First-principles data

crystal	symmetry	case	functional	remark	result	experiment
ordered CdS₀.₈₇₅Se₀.₁₂₅	Pmm2, #25	-	HSE12	-	calculated widest gap near the Fermi level 2.249 eV; calculated gap between filled and empty levels 2.249 eV	-
Mg₂In₃GaO₈	R3̄m, #166	In-site Zn, 1 in 12	r2SCAN+rVV10	-	calculated widest gap near the Fermi level 2.436 eV; calculated gap between filled and empty levels 0.000 eV	-
tetragonal H₆PNO₄	-	P-site Sb, 1 in 4	DD-RSH-CAM	-	calculated widest gap near the Fermi level 8.666 eV; calculated gap between filled and empty levels 8.666 eV	undoped H6PNO4 (I-42d): optical gap 6.8 eV (approximate one-photon absorption edge)
MgZn₆O₇	I4̄m2, #119	Zn-site Fe (site 3 of 3), 8.33% Fe	HSE06	doubtful	calculated widest gap near the Fermi level 1.393 eV	-
LaCrP₂O₈	P3̄, #147	-	DD-RSH-CAM	-	calculated widest gap near the Fermi level 8.516 eV; calculated gap between filled and empty levels 8.516 eV; largest spin moment on one atom 2.654 μB	-
chalcopyrite CuAlS2	I-42d	Hg substituting for Cu, 25% Hg	HSE06	-	calculated widest gap near the Fermi level 1.842 eV; calculated gap between filled and empty levels 0.000 eV	undoped CuAlS2 (I-42d): band gap 3.49 eV (300 K, optical)
K2SiH6	Fm-3m	neutral F interstitial, 36-atom cell	BLYP	-	calculated widest gap near the Fermi level 1.822 eV; calculated gap between filled and empty levels 0.000 eV	-
Mg₂ZnO₃	P3̄m1, #164	neutral missing O atom (next to 6 Mg), 24-atom cell	PBEsol	doubtful	calculated widest gap near the Fermi level 1.052 eV	-
ordered Mg₀.₂₅Cd₀.₇₅Te	Amm2, #38	-	GW (G0W0@r2SCAN)	-	calculated widest gap near the Fermi level 1.777 eV; calculated gap between filled and empty levels 1.777 eV	-
Cd3S2Se	Pmn21	Ga substituting for Cd (next to 4 S), 1 in 12	optB88-vdW	-	calculated widest gap near the Fermi level 0.367 eV; calculated gap between filled and empty levels 0.000 eV	-
Ca₂MnI₆	-	neutral missing Mn atom in a sheet, 36-atom cell	HISS	-	calculated widest gap near the Fermi level 4.772 eV; calculated gap between filled and empty levels 0.114 eV; net spin moment of the cell 13 μB; largest spin moment on one atom 4.719 μB	-
chalcopyrite CuGaTe2	I-42d	-	HSE06	-	calculated widest gap near the Fermi level 1.318 eV; calculated gap between filled and empty levels 1.318 eV	band gap 1.23 eV (chalcopyrite)